DFT results

MgZn2Te3 (P-3m1) was studied in DFT-PBEsol, where its average DOS within approximately ±0.2 eV of the Fermi level equals 0.409 states/eV per atom, its Hill-averaged shear modulus G_H equals 24.34 GPa, its Young's modulus (Voigt–Reuss–Hill average) equals 64.12 GPa, its elastic stiffness constant C11 equals 87.49 GPa, its elastic stiffness constant C12 equals 43.75 GPa and its elastic stiffness constant C13 equals 43.82 GPa. Ti5Ru (P4/mmm) was studied in revTPSS, where its average DOS within approximately ±0.2 eV of the Fermi level equals 1.371 states/eV per atom. Y₂SbO₂ (I4/mmm) was studied in hybrid DFT (HSE06), where its average DOS within approximately ±0.2 eV of the Fermi level equals 0.108 states/eV per atom. Within hybrid DFT (HSE06), BiTe (Fm-3m) (on the lattice of InTe) is found to have an average DOS within approximately ±0.2 eV of the Fermi level of 0.630 states/eV per atom and an average Fermi velocity of 14.53 10⁵ m/s. Within DFT (r2SCAN), Fe₃Ga (Immm) (uniaxial strain ε = -1% along [010]) is found to have an average DOS within approximately ±0.2 eV of the Fermi level of 0.489 states/eV per atom, an average Fermi velocity of 4.608 10⁵ m/s, a spin polarization near the Fermi level of -36.96 %, a maximum site-projected spin moment of 2.728 Bohr magnetons, a strain energy E_s of 0.717 meV/atom and a uniaxial normal stress (compression negative) of -1.785 GPa. When unstrained Fe3Ga (Fm-3m) is measured, the ordered moment is 2.5 μB (for Fe). Sc4In2N (I4/mmm) was studied in AM05, where its average DOS within approximately ±0.2 eV of the Fermi level equals 0.726 states/eV per atom. Mg₂Cu₃S₄Te (R3m) (uniaxial strain ε = +1.5% along [0001]) was studied in DFT (LDA), where its average DOS within approximately ±0.2 eV of the Fermi level equals 0.585 states/eV per atom, its strain energy E_s equals 1.169 meV/atom and its uniaxial normal stress (compression negative) equals 1.383 GPa. Within DFT (r2SCAN), Zn₂Sc₆O (Fm3̄m) (with the lattice vectors of Mg₂Sc₆O) is found to have an average DOS within approximately ±0.2 eV of the Fermi level of 0.964 states/eV per atom. Sc₃CuNi₂ (P4/mmm) was studied in DFT-PBEsol, where its average DOS within approximately ±0.2 eV of the Fermi level equals 0.684 states/eV per atom, its Hill-averaged shear modulus G_H equals 48.24 GPa, its Young's modulus (Voigt–Reuss–Hill average) equals 126.5 GPa, its elastic stiffness constant C11 equals 167.3 GPa, its elastic stiffness constant C12 equals 88.97 GPa and its elastic stiffness constant C13 equals 79.01 GPa. Ni₂As (P4/nmm) (with the lattice vectors of Cu₂As) was studied in DFT (LDA), where its average DOS within approximately ±0.2 eV of the Fermi level equals 1.013 states/eV per atom. Within DFT-PBEsol, ZnAsS (Pmn2₁) is found to have an average DOS within approximately ±0.2 eV of the Fermi level of 0.301 states/eV per atom, a Hill-averaged shear modulus G_H of 28.63 GPa, a Young's modulus (Voigt–Reuss–Hill average) of 75.94 GPa, an orientationally averaged unscreened plasma frequency of 4.613 eV, an orientation-averaged ρλ product of 17.11 10⁻¹⁶ Ω m² and a ν_H of 0.326. Within LAK, AgAuIn₄ (P4/mmm) is found to have an average DOS within approximately ±0.2 eV of the Fermi level of 0.340 states/eV per atom. Within SG4, BaAuZn2Sn (I4mm) is found to have an average DOS within approximately ±0.2 eV of the Fermi level of 0.399 states/eV per atom. Within r²SCAN+SOC, ScTe (scandium monotelluride) (P6₃/mmc) ((0001)-plane biaxial strain: +0.8%) is found to have an average DOS within approximately ±0.2 eV of the Fermi level of 0.599 states/eV per atom, a strain energy E_s of 0.864 meV/atom and an average in-plane stress (tensile positive) of 0.690 GPa. Within vdW-DF-cx, ScZrSnC (P3̄m1) is found to have an average DOS within approximately ±0.2 eV of the Fermi level of 0.449 states/eV per atom. SnMoS₄ (Cm) was studied in r²SCAN+rVV10+SOC, where its average DOS within approximately ±0.2 eV of the Fermi level equals 0.294 states/eV per atom. Within DFT (LDA), D03 Mg₃La (remark: doubtful: the k-mesh, or the interpolation on it, may be too coarse) is found to have an average DOS within approximately ±0.2 eV of the Fermi level of 0.487 states/eV per atom and an average Fermi velocity of 5.760 10⁵ m/s. Zr2PtPd (Cmmm) (on the lattice of Ti2PtPd) was studied in DFT (r2SCAN), where its average DOS within approximately ±0.2 eV of the Fermi level equals 0.715 states/eV per atom, its average Fermi velocity equals 6.068 10⁵ m/s, its orientationally averaged unscreened plasma frequency equals 7.346 eV and its orientation-averaged ρλ product equals 6.195 10⁻¹⁶ Ω m². TaAlCu₄ (F4̄3m) was studied in hybrid DFT (HSE06), where its average DOS within approximately ±0.2 eV of the Fermi level equals 0.721 states/eV per atom. Nb₂AlMo (P4/mmm) was studied in DFT (r2SCAN), where its average DOS within approximately ±0.2 eV of the Fermi level equals 0.691 states/eV per atom, its average Fermi velocity equals 3.477 10⁵ m/s, its orientationally averaged unscreened plasma frequency equals 4.110 eV, its ħω_p,ab equals 4.437 eV, its c-axis Drude plasma frequency equals 3.362 eV and its orientation-averaged ρλ product equals 12.36 10⁻¹⁶ Ω m². Within DFT-PBEsol, BaPt₂Li₄ (I4/mmm) (with the lattice vectors of BaPt₂Au₄) is found to have an average DOS within approximately ±0.2 eV of the Fermi level of 0.606 states/eV per atom. La3AlS (Pm-3m) (on the lattice of La3ScS) was studied in WC, where its average DOS within approximately ±0.2 eV of the Fermi level equals 0.687 states/eV per atom. Within WC, hexagonal tungsten carbide (uniaxial strain ε = +2.4% along [0001]) is found to have an average DOS within approximately ±0.2 eV of the Fermi level of 0.137 states/eV per atom. Within AM05, Mg₄RhAu (P4/mmm) is found to have an average DOS within approximately ±0.2 eV of the Fermi level of 0.264 states/eV per atom. Within SOGGA, InAl₃N₂As₂ (Cm) is found to have an average DOS within approximately ±0.2 eV of the Fermi level of 0.111 states/eV per atom. Co₂PtNi (I4/mmm) was studied in DFT (r2SCAN), where its average DOS within approximately ±0.2 eV of the Fermi level equals 0.711 states/eV per atom, its average Fermi velocity equals 4.415 10⁵ m/s, its spin polarization near the Fermi level equals -61.19 % and its maximum site-projected spin moment equals 2.071 Bohr magnetons. Within vdW-DF-cx, TiWSe₂Te₂ (P6̄m2) (with the lattice vectors of NbWSe₂Te₂) is found to have an average DOS within approximately ±0.2 eV of the Fermi level of 0.433 states/eV per atom. Within DFT-PBEsol, Zr2C (R-3m) is found to have an average DOS within approximately ±0.2 eV of the Fermi level of 0.500 states/eV per atom, an average Fermi velocity of 4.001 10⁵ m/s, a Hill-averaged shear modulus G_H of 71.39 GPa, a Young's modulus (Voigt–Reuss–Hill average) of 180.2 GPa, an elastic stiffness constant C11 of 279.6 GPa and an elastic stiffness constant C12 of 64.61 GPa. Within hybrid DFT (HSE06), Pt₆Te₃Se (R3) (remark: doubtful) is found to have an average DOS within approximately ±0.2 eV of the Fermi level of 0.249 states/eV per atom. Within HISS, NbW₂Mo₅ (I4/mmm) is found to have an average DOS within approximately ±0.2 eV of the Fermi level of 0.386 states/eV per atom. Within DFT (LDA), Mo2N (Pmmn) is found to have an average DOS within approximately ±0.2 eV of the Fermi level of 0.374 states/eV per atom. Within rVV10, gamma′-tetracobalt nitride is found to have an average DOS within approximately ±0.2 eV of the Fermi level of 1.401 states/eV per atom, a spin polarization near the Fermi level of -80.98 % and a maximum site-projected spin moment of 1.927 Bohr magnetons. Measurements on Co4N (Pm-3m) find an ordered moment of 1.75 μB (film, for Co, 17 K, polarised neutron reflectivity at 0.5 T).